First-principles data

* MgZn<sub>3</sub>SeTe<sub>3</sub> (space group Cm), neutral Mg-on-Zn antisite defect (next to 1 Se and 3 Te), 32-atom cell, chemical potentials of the pure elements: r²SCAN+D3(BJ)-ATM+SOC (remark: doubtful: it includes the strain energy of another functional's geometry) energy of formation -1.05 eV
* TaW4Mo (space group P21/m), Ti substituting for Ta, 1 in 4: MACE-MPA-0 (machine-learned potential) substitution energy E<sub>sub</sub> -0.08 eV
* (11-20)-oriented Ti<sub>3</sub>AgTe<sub>6</sub> surface (space group R-3), 6.6 Å thick film: N12 electron work function 4.50 eV
* Sc2MoO6 (space group P42/mnm), (001) surface, 18.5 Å film: SCAN+rVV10 ionization energy 4.63 eV
* In<sub>2</sub>Sn (space group C2/m): SevenNet-0 (machine-learned potential) E<sub>form</sub> 0.00 eV per atom
* TiSe (space group Pnma), (110) surface, 4.5 Å film: DFT-PBEsol ionization energy 4.09 eV
* W<sub>2</sub>MoS<sub>4</sub>Te<sub>2</sub> (space group Cm), isolated sheet, layer number N = 1: rev-vdW-DF2 (remark: doubtful) conduction-band effective mass 0.84 m_e
* MoOBr4 (space group I4), Cl substituting for O, 1 in 5: MS1 (remark: doubtful: it includes the strain energy of another functional's geometry) substitution energy E<sub>sub</sub> 2.14 eV
* (10-10)-oriented CaSb surface (space group P6<sub>3</sub>/mmc), 12.3 Å thick film: GAM (remark: doubtful) electron work function 3.19 eV
* (110)-oriented AuAlS<sub>2</sub> surface (space group P2/c), 6.3 Å thick film: HISS (remark: doubtful: it includes the strain energy of another functional's geometry) surface energy σ 0.28 J/m²
* In<sub>7</sub>GaP<sub>7</sub>Sb (space group Cm), neutral Sb-on-P antisite defect (site 5 of 7), 32-site supercell: DFT-HSE06 computed largest E<sub>g</sub> near the Fermi energy 0.548 eV, computed ε(lowest unoccupied) − ε(highest occupied) 0.548 eV
* (10-10)-oriented SrTe surface (space group P6<sub>3</sub>/mmc), 15.9 Å thick film: DFT-PBEsol CBM depth below vacuum 3.46 eV [experimental value: SrTe (Fm-3m): electron affinity 2.4 eV (temperature dependence of conductivity and thermionic emission)]
* SrRuCoAs2 (space group I-4m2), K substituting for Sr, 1 in 5: MACE-MPA-0 (machine-learned potential) substitution energy E<sub>sub</sub> 1.33 eV
* AgCdGaTe3 (space group Cm), (010) surface, 6.7 Å film: HISS+SOC computed min. direct gap 2.020 eV
* Pt<sub>6</sub>Al<sub>8</sub>Si (space group R-3): DFT-PBEsol volume 15.7 Å^3/atom
* PtCs2Cl2Br2 (space group Pmm2): DFT-PBEsol Hill shear modulus 6.18 GPa, Young's modulus (Voigt–Reuss–Hill average) 15.47 GPa, ν (Hill average) 0.253, v<sub>L</sub> (polycrystal) 2.081 km s⁻¹, polycrystalline shear wave velocity 1.197 km s⁻¹, Debye temperature derived from elastic moduli 117.7 K
* Sr<sub>2</sub>Pd<sub>2</sub>Ag (space group P4/mbm): SevenNet-l3i5 (machine-learned potential) bulk modulus B 49 GPa
* ZrI<sub>2</sub>, Br dopant on an I site (site 1 of 2) in a sheet, 1 out of 24: DFT-PBEsol computed largest E<sub>g</sub> near the Fermi energy 0.417 eV, computed ε(lowest unoccupied) − ε(highest occupied) 0.417 eV
* KCaAs (space group P4/nmm), (100) surface, 12.7 Å film: DFT-r2SCAN surface energy σ 0.54 J/m²
* CrMoCN (space group P-3m1), neutral N self-interstitial, 32-site supercell: LAK density of electronic states g(E) within roughly 0.4 eV on either side of the Fermi level 0.349 states/eV per atom
* Ba<sub>2</sub>PdCu<sub>3</sub>Sb<sub>4</sub> (space group P-4m2): SG4 (remark: doubtful) density of electronic states g(E) within roughly 0.4 eV on either side of the Fermi level 0.383 states/eV per atom
* (110)-oriented VW<sub>8</sub> surface (space group I4/mmm), 13.3 Å thick film: DFT-PBEsol (remark: doubtful) density of electronic states g(E) within roughly 0.2 eV on either side of the Fermi level 0.612 states/eV per atom
* Sr<sub>3</sub>MnN<sub>3</sub> (space group Cmcm), neutral N self-interstitial, 28-site supercell: DFT-r2SCAN total magnetization of the cell 1 Bohr magnetons, maximum local spin moment 1.664 Bohr magnetons
* rhombohedral perovskite KNbO<sub>3</sub>, Zr dopant on a K site, 1 out of 7: DFT-HSE06 (remark: doubtful: it includes the strain energy of another functional's geometry) substitution energy E<sub>sub</sub> 0.35 eV
* RbFeSe<sub>2</sub> (space group C2/c), As dopant on a Se site, 1 out of 16: DFT-HSE06 computed largest E<sub>g</sub> near the Fermi energy 1.033 eV, computed ε(lowest unoccupied) − ε(highest occupied) 1.033 eV, total magnetization of the cell 1 Bohr magnetons, maximum local spin moment 3.739 Bohr magnetons
* HfNbN<sub>2</sub> (space group P-6m2), C dopant on a N site (next to 3 Hf and 3 Nb), 1 out of 24: DFT-PBEsol substitution energy E<sub>sub</sub> 1.50 eV
* La2AgZn3Ga4 (space group P-4m2): DFT-r2SCAN density of electronic states g(E) within roughly 0.4 eV on either side of the Fermi level 0.342 states/eV per atom
* RuCo<sub>2</sub>Al (space group Fm-3m): DFT-r2SCAN volume 12.4 Å^3/atom
* Cs2Sb (space group Pnma), (100) surface, 16.0 Å film: DFT-r2SCAN computed band gap 0.22 eV
* Fe<sub>3</sub>CuSb<sub>4</sub>Te<sub>4</sub> (space group Pm): DFT-HSE06 (remark: not the ground state) net magnetic moment μ 0.75 Bohr magnetons per atom
* (010)-oriented MgCoAs surface (space group Pnma), 9.8 Å thick film: DFT-r2SCAN nearest-neighbor distance averaged over all atoms 2.427 Å, slab thickness between the outermost nuclei 8.207 Å, minimum atomic pair distance r<sub>min</sub> 2.213 Å
* (11-20)-oriented KPtO<sub>6</sub>I surface (space group P312), 7.8 Å thick film: r²SCAN+D3(BJ)-ATM surface energy σ 1.25 J/m²